At the r2SCAN level, YAlSe3 (Pm) shows an enthalpy of formation of -1.6 eV atom⁻¹.

According to r2SCAN, Nb₃N₂ (No. 167) has an enthalpy of formation of -1.1 eV atom⁻¹.

According to r²SCAN+rVV10, Ag2HgSnSe4 (I-4) (no spin) has an enthalpy of formation of -0.3 eV atom⁻¹.

At the r2SCAN level, Lu₂PdO₄ (No. 14) shows an enthalpy of formation of -2.9 eV atom⁻¹.

According to r2SCAN, InNbO₃ (No. 109) has an enthalpy of formation of -2.3 eV atom⁻¹.

According to HSE06, Sr₈Cu₁₅InO₁₆ (No. 12) has an enthalpy of formation of -1.4 eV atom⁻¹.

At the r²SCAN+U+rVV10 level, trirutile Ta₂VO₆ shows an enthalpy of formation of -3.0 eV atom⁻¹.

At the r2SCAN level, Fe3CoGa (Cm) shows an enthalpy of formation of -0.1 eV atom⁻¹.

At the r2SCAN level, NaSc₃S₄ (No. 194) shows an enthalpy of formation of -2.1 eV atom⁻¹.

At the r2SCAN level, NiCuBi₂ (No. 164) shows an enthalpy of formation of 0.1 eV atom⁻¹.

At the r2SCAN level, Ca₂Pd₅As₂ (No. 123) shows an enthalpy of formation of -0.8 eV atom⁻¹.

At the r2SCAN level, Ni2TiSn (Fm-3m) shows an enthalpy of formation of -0.4 eV atom⁻¹. Experiment gives Ni2TiSn (Fm-3m) a formation enthalpy of -187 kJ/mol, or -0.485 eV/atom (298 K, direct reaction calorimetry).